{"compound": "Cr2O4(IO3)", "space_group": "P1", "method": "r2SCAN+rVV10", "net moment [μB per atom]": 0.00}
{"compound": "MnCoNiGa", "space_group": "F-43m", "method": "r²SCAN", "net moment [μB per atom]": 1.26, "experimental value": "saturation moment per atom = 1.117 μB (5 K, SQUID magnetometry)"}
{"compound": "K2IrAt6", "space_group": "P4/mnc", "method": "r2SCAN+rVV10", "remark": "the magnetic order is undecided", "net moment [μB per atom]": 0.00}
{"compound": "CsPt2S3", "space_group": "R-3m", "method": "GGA-PBE", "net moment [μB per atom]": 0.00}
{"compound": "Ca3ZnMn2N4", "space_group": "P3m1, No. 156", "method": "r2SCAN+rVV10", "net moment [μB per atom]": 0.01}
{"compound": "K3Bi (potassium bismuthide)", "space_group": "P6_3/m, No. 176", "method": "r2SCAN+rVV10", "net moment [μB per atom]": 0.00}
{"compound": "SrCdPb", "space_group": "C2/m, No. 12", "method": "r²SCAN", "net moment [μB per atom]": 0.00}
{"compound": "wurtzite-stannite Cu2CdSiS4", "method": "r²SCAN", "net moment [μB per atom]": 0.00}
{"compound": "Li2MnCl4", "space_group": "Imma", "method": "r2SCAN+rVV10", "net moment [μB per atom]": 0.00}
{"compound": "Li3Mg2Cu2Al", "space_group": "I-4m2", "method": "r²SCAN", "net moment [μB per atom]": 0.00}
{"compound": "SO2 (sulfur dioxide)", "space_group": "Aea2, No. 41", "method": "r2SCAN+D4", "net moment [μB per atom]": 0.00}
{"compound": "LiSrVO4", "space_group": "Cc", "method": "r2SCAN+rVV10", "net moment [μB per atom]": 0.00}
{"compound": "Pm4Bi2O9", "space_group": "C2/m, No. 12", "method": "r²SCAN", "remark": "4f moments left out", "net moment [μB per atom]": 0.00}
{"compound": "Fe2(OH)F5", "space_group": "C2", "method": "r2SCAN+U", "net moment [μB per atom]": 0.00}
{"compound": "Th3Be2Si2C", "space_group": "R-3m, No. 166", "method": "r²SCAN", "net moment [μB per atom]": 0.00}
{"compound": "lizardite (Mg3Si2O5(OH)4)", "space_group": "P31m, No. 157", "method": "r2SCAN+rVV10", "net moment [μB per atom]": 0.00}